DFT results

(010) monoclinic CoGe surface, spin-paired calculation | r²SCAN | specific surface energy: 1.78 J/m^2
orthorhombic LaGaO$_{3}$ | r2SCAN0 | magnetization M: 0.00 Bohr magnetons per atom
(010) CrB-type PrNi surface | r²SCAN (remark: on (010), with the saddle 0.01 eV below the gas) | r2SCAN E$_{act}$ for surface dissociation of NH$_{3}$ (gas-phase initial state): 0.00 eV
zinc-blende BeO | r²SCAN | cell volume per atom: 6.9 Å³/atom; vs experimental value: BeO (P63mc): volume = 6.90 Å³/atom (diffraction)
LiMn$_{2}$Ni$_{9}$ (#123) | r²SCAN | magnetization M: 1.04 Bohr magnetons per atom
NaLa$_{16}$Cu$_{15}$Sb$_{32}$ (#121) | r2SCAN+rVV10 | magnetization M: 0.00 Bohr magnetons per atom
orthorhombic CaZrO$_{3}$ (#62) | DD-RSH-CAM | calculated electronic band gap from the dielectric-dependent range-separated hybrid DD-RSH-CAM: 6.98 eV
(11$\bar{1}$) PtIn surface (#12) | r²SCAN | workfunction: 4.34 eV
La$_{2}$Sn$_{2}$O$_{7}$ (#227), neutral O-site vacancy (V$_{O}$), at the O-rich extreme | r2SCANh | E$_{form}$: 4.88 eV
Mg$_{4}$VO$_{5}$ (#12) | HSE | formation energy: -2.73 eV/atom
CdTa$_{2}$O$_{6}$ (#60) | r²SCAN | magnetization M: 0.00 Bohr magnetons per atom
(010) Cu$_{2}$HgGeTe$_{3}$S surface (#8) | RPBE | RPBE adsorption energy of H: 0.58 eV
(110) Y$_{2}$HfO$_{5}$ surface (#63) | the study of adsorption in HSE06 (starting from r2SCAN's structures) | adsorption energy E$_{ads}$ of F at the HSE06 level: 1.16 eV
La$_{2}$SF$_{4}$ (#166) | an estimate of Ce³⁺'s light (PBEsol ΔSCF and a learned potential's force constants, scaled to measurement) | predicted energy of the 5d–4f luminescence of Ce³⁺: 4.25 eV
CdZn2O3 (Cmc21) | r²SCAN | ρ: 6.15 g/cm³ | formation energy with respect to competing phases: 25 meV/atom | energy of cohesion: 3.57 eV/atom
YUPd$_{6}$ (#123) | r²SCAN | formation energy: -0.80 eV/atom
(001) Ti$_{3}$B$_{4}$ surface (#71) | r²SCAN | workfunction: 3.66 eV
ScGa$_{3}$S$_{6}$ (#148) | r²SCAN | B$_{0}$: 72 GPa
AlGeTe$_{3}$ (#162) | r²SCAN | ρ: 5.11 g/cm³ | formation energy with respect to competing phases: 3 meV/atom | energy of cohesion: 3.16 eV/atom
(012) orthorhombic CaGeO$_{3}$ perovskite surface | r²SCAN | specific surface energy: 1.15 J/m^2
Zn$_{16}$MnHf$_{15}$O$_{48}$ (#146) | HSE | calculated E$_{g}$: 3.76 eV
(010) La$_{2}$SnO$_{5}$ surface (#62) | r²SCAN | specific surface energy: 0.96 J/m^2
MgGa2Te2Se2 (C2) | HSEsol | cell volume per atom: 28.1 Å³/atom
PtSi (P4/nmm) | r²SCAN | shear modulus of elasticity: 92 GPa | modulus of elasticity: 238 GPa
LuCo$_{8}$O$_{4}$(PO$_{4}$)$_{3}$F$_{4}$ (#1) | r2SCAN+U | ρ: 4.82 g/cm³
FeZn$_{7}$ (#200) | r²SCAN | formation energy: 0.15 eV/atom
PbTeSe$_{3}$ (#62) | HSE | calculated minimum direct band gap: 0.58 eV | calculated band gap with SOC: 0.39 eV
ZrNbO$_{4}$ (#12) | r²SCAN | shear modulus of elasticity: 50 GPa | modulus of elasticity: 137 GPa
(110) Hg$_{7}$Cd$_{24}$NbTe$_{32}$ surface (#8) | r2SCAN+rVV10 | specific surface energy: 0.47 J/m^2
Mn5Si3 (P63/mcm) | GGA-PBEsol | average surface energy γ$_{avg}$ of the Wulff particle: 2.40 J/m^2 | equilibrium crystal shape (ECS) flatness: 1.16 | elongation of the equilibrium crystal habit: 1 | E$_{form}$ (5 nm NP): -0.160 eV/atom
RbLi2PSe4 (I-42m, #121) | r2SCAN+rVV10 | cell volume per atom: 25.4 Å³/atom
ordered GeSe$_{0.25}$S$_{0.75}$ (#2), Ga-on-Ge substitution (Ga$_{Ge}$) | the study of a defect (r2SCAN+rVV10, against HSE06's band edges) | defect formation energy for a midgap Fermi level, minimized over the allowed atomic chemical potentials: 0.86 eV